Ce2SnO6 [P-3m1] by PBEsol → theoretical minimum direct band gap 1.705 eV
cubic K<sub>2</sub>SnBr<sub>6</sub> [Fm-3m], biaxial ε<sub>∥</sub> = +0.8%, (001) plane by r2SCAN (remark: doubtful) → hole effective mass (harmonic mean over directions) 1.134 mₑ
Pb2HfTiO6 [P4mm] by PBE (remark: doubtful: it includes the strain energy of another functional's geometry) → structural energy difference relative to the P4/mmm form -21.88 meV/atom
TaMoSe<sub>4</sub> [P2/m], under 1.5 GPa by rev-vdW-DF2 → density of states within about 0.2 eV of the Fermi energy 0.534 states/eV per atom
Ni<sub>4</sub>SiGe<sub>3</sub> [Pm], uniaxial [001] strain of +2%, laterally clamped by PET-OMat-S (machine-learned potential) → total energy per atom referenced to zero strain 2.868 meV/atom, applied uniaxial stress (σ > 0 for tension) 3.341 GPa
MnFePt<sub>6</sub> [P4/mmm], biaxial ε<sub>∥</sub> = +1.5%, (100) plane by r2SCAN (remark: doubtful: it includes the strain energy of another functional's geometry) → total energy per atom referenced to zero strain -1.835 meV/atom
Pt<sub>3</sub>P<sub>2</sub>Se<sub>2</sub> [I2<sub>1</sub>3] by MACE-MPA-0 (machine-learned potential) (remark: without LO-TO splitting) → highest-frequency Γ mode without LO–TO splitting 415 cm-1
CaZn2P2 [P-3m1] by PBE+D3 → average electron effective mass 0.33 mₑ
LiAuTa2O6 [R3] by PBEsol → cell volume per atom 11.4 Å^3/atom
Sb<sub>10</sub>Te<sub>3</sub> [R-3m], biaxial ε<sub>∥</sub> = -1.5%, (0001) plane by PBEsol → cell volume per atom 30.1 Å^3/atom [experimental value: unstrained Sb10Te3 (R-3m): volume 30.84 Å³/atom (293 K, diffraction)]
Ba<sub>2</sub>SnTiO<sub>6</sub> [P4/mmm], relaxed from Pmmm by SevenNet-l3i5+D3(BJ) (machine-learned potential) → cell volume per atom 13.6 Å^3/atom
RuCo<sub>5</sub> [Amm2], biaxial ε<sub>∥</sub> = -3%, (100) plane by PBEsol → lattice parameter a 4.064 angstrom, lattice parameter b 2.433 angstrom, c-axis lattice parameter 12.57 angstrom, D<sub>calc</sub> 10.57 g/cm³, ⟨d<sub>NN</sub>⟩ 2.383 angstrom, shortest Co–neighbor distance in the first coordination shell 2.339 angstrom
Ti<sub>3</sub>Zn [Pm-3m] by PBE → second-order elastic constant C<sub>44</sub> 60.76 GPa, Voigt-Reuss-Hill Poisson ratio ν<sub>VRH</sub> 0.292, longitudinal sound velocity v<sub>l</sub> (polycrystalline) 5.813 km s⁻¹, transverse wave speed c<sub>T</sub> in a polycrystalline solid 3.149 km s⁻¹, Debye temperature derived from elastic moduli 412.7 K
YGaSc<sub>2</sub>In<sub>2</sub>N<sub>6</sub> [C2], under 2 GPa by PBE → lattice parameter a 5.592 angstrom, lattice parameter b 9.913 angstrom, c-axis lattice parameter 5.579 angstrom, D<sub>calc</sub> 6.338 g/cm³, ⟨d<sub>NN</sub>⟩ 2.194 angstrom
matlockite-type BaFCl [P4/nmm], under 2 GPa by LDA → hole effective mass (harmonic mean over directions) 1.244 mₑ
2H-CuAlO<sub>2</sub> by PBEsol → cell volume per atom 10.0 Å^3/atom [experimental value: volume 9.99 Å³/atom (diffraction)]